Co$_{7}$Ni$_{2}$Cu [P3m1] | EAM (force field) | B$_{0}$ 174 GPa
HfZrIn6 [P4/mmm] | PET-MAD-S 1.6 (machine-learned potential) | atomic volume 22.1 Å3/atom
InGa5B2P8 [R3m] | HSE06 | calculated band gap 0.81 eV
Ga$_{4}$Al$_{2}$AsSb$_{5}$ [C2], -1% biaxial strain in the (001) plane | HSE06 | a 13.43 Å | lattice constant b 6.006 Å | lattice parameter c 8.620 Å | theoretical density 5.104 g cm⁻³ | avg. NN distance r$_{NN}$ 2.567 Å | minimum distance from Sb to its nearest neighbors 2.616 Å
bcc U | PET-OMat-S (machine-learned potential) | atomic volume 20.2 Å3/atom; vs lab value: volume = 22.03 Å³/atom (diffraction)
palladosilicide (Pd$_{2}$Si), +2% biaxial strain in the (10-10) plane, other dimensions held | HISS | calculated band gap 0.00 eV; vs lab value: unstrained Pd2Si (P-62m): band gap = 0 eV (a metal, no gap)
Sb5Te2 [I4/mmm] | r2SCAN+D3(BJ) | theoretical density 6.620 g cm⁻³ | avg. NN distance r$_{NN}$ 3.026 Å | a 3.906 Å | lattice parameter c 28.40 Å | mean radius of the first coordination shell around the antimony site 3.611 Å
C6Cl6 [P21/c] | HSE06+D3(BJ) | calculated lowest direct bandgap 4.530 eV
Ti$_{6}$MnSb$_{2}$ [P$\bar{6}$2m] | PBEsol | formation enthalpy -0.41 eV/atom
ZrIrSi [P$\bar{6}$2m] | r2SCAN | N(E) within ~0.2 eV of E$_{F}$ 0.432 states/eV per atom
TiCo5 [F-43m], +0.75% biaxial strain in the (001) plane | LDA | strain energy per atom 1.385 meV atom⁻¹ | direction-averaged in-plane stress σ$_{ip}$ (positive for tension) 2.612 GPa
Ga$_{2}$Al$_{2}$B$_{3}$As$_{7}$ [R3m] | r2SCAN | reciprocal of the direction-averaged inverse hole effective mass 0.236 m_e
SrNi$_{2}$Ga$_{2}$ [P4/nmm] | HSE06 | N(E) within ~0.2 eV of E$_{F}$ 0.456 states/eV per atom | ΔE relative to I4/mmm 0.86 meV atom⁻¹
Cs$_{2}$ReF$_{6}$ [P$\bar{3}$m1], +1.5% biaxial strain in the (0001) plane, other dimensions held | CHGNet 0.3.0 (machine-learned potential) | strain energy per atom 1.113 meV atom⁻¹ | direction-averaged in-plane stress σ$_{ip}$ (positive for tension) 0.578 GPa
Pb2CdSnS4 [P4mm], +0.5% biaxial strain in the (001) plane | BEEF-vdW | calculated band gap 0.00 eV
CH$_{3}$Cl$_{3}$Sn [Pnma], +1.2% shear strain between [001] and [010] | rVV10 (remark: doubtful) | reciprocal of the direction-averaged inverse hole effective mass 1.352 m_e
Ni7GaAs2 [I4/mmm] | MACE-MPA-0 (machine-learned potential) | elastic constant C$_{44}$ 84.06 GPa | polycrystalline Poisson's ratio ν (Hill average) 0.361 | speed of sound (longitudinal, polycrystalline) 5.315 km s⁻¹ | shear sound speed (polycrystalline) 2.475 km s⁻¹ | Debye temperature from elastic wave velocities 355.1 K
Lu$_{5}$Se$_{4}$S [I4/mmm], -1% biaxial strain in the (001) plane | PET-MAD-S 1.6 (machine-learned potential) | atomic volume 21.3 Å3/atom
SnZrO$_{3}$ [P4mm], +1% uniaxial strain along [110], other dimensions held | r2SCAN | reciprocal of the direction-averaged inverse hole effective mass 0.557 m_e
BaRu2Ga5 [Immm], +0.5% biaxial strain in the (001) plane | r2SCAN | atomic volume 21.1 Å3/atom
Sc$_{2}$TiO$_{5}$ [Cmcm], +1.6% biaxial strain in the (001) plane | HSE06 | calculated band gap 4.83 eV
pyrite IrO$_{2}$ | PET-MAD-S 1.6 (machine-learned potential) | B$_{0}$ 275 GPa
Sn$_{2}$NiF$_{6}$ [P$\bar{3}$], spins alternating (10-11) planes | r2SCAN+rVV10 | theoretical density 5.478 g cm⁻³ | avg. NN distance r$_{NN}$ 2.079 Å
orthorhombic inverse perovskite Sr$_{3}$SiO, +1.2% biaxial strain in the (001) plane | PBEsol | electron effective mass m* 0.13 m_e
Zr$_{4}$Pd$_{5}$In [P4/mmm] | r2SCAN-L (remark: doubtful: it includes the strain energy of another functional's geometry) | formation enthalpy -0.54 eV/atom
GeNiSi [Pnma] | LDA (remark: doubtful: it includes the strain energy of another functional's geometry) | formation enthalpy -0.21 eV/atom
C$_{6}$H$_{7}$NO$_{3}$ [P2$_{1}$/m] | rVV10 (remark: doubtful) | reciprocal of the direction-averaged inverse hole effective mass 2.616 m_e
VPt$_{2}$S$_{2}$Se$_{4}$ [P3m1], spins ferromagnetic | r2SCAN+D3(BJ) | N(E) within ~0.4 eV of E$_{F}$ 0.326 states/eV per atom | spin polarisation near the Fermi level 67.39 % | highest spin magnetic moment among all atomic sites 1.549 μB
Nb$_{8}$V [I4/mmm], -2.4% uniaxial strain along [001], other dimensions held | PBEsol | N(E) within ~0.2 eV of E$_{F}$ 1.421 states/eV per atom | strain energy per atom 9.004 meV atom⁻¹ | uniaxial stress σ (positive in tension) -6.962 GPa
HfZrIr$_{2}$Co$_{2}$Pb$_{2}$ [P$\bar{4}$m2] | PBEsol | atomic volume 16.7 Å3/atom
FeCo$_{10}$Ni [Pmm2], at 5 GPa | HSEsol | N(E) within ~0.4 eV of E$_{F}$ 0.318 states/eV per atom | spin polarisation near the Fermi level -37.53 % | highest spin magnetic moment among all atomic sites 3.091 μB
Fe$_{7}$Pd [I4/mmm] | EAM (force field) (remark: without LO-TO splitting) | ω$_{max}$(Γ) 303 cm^-1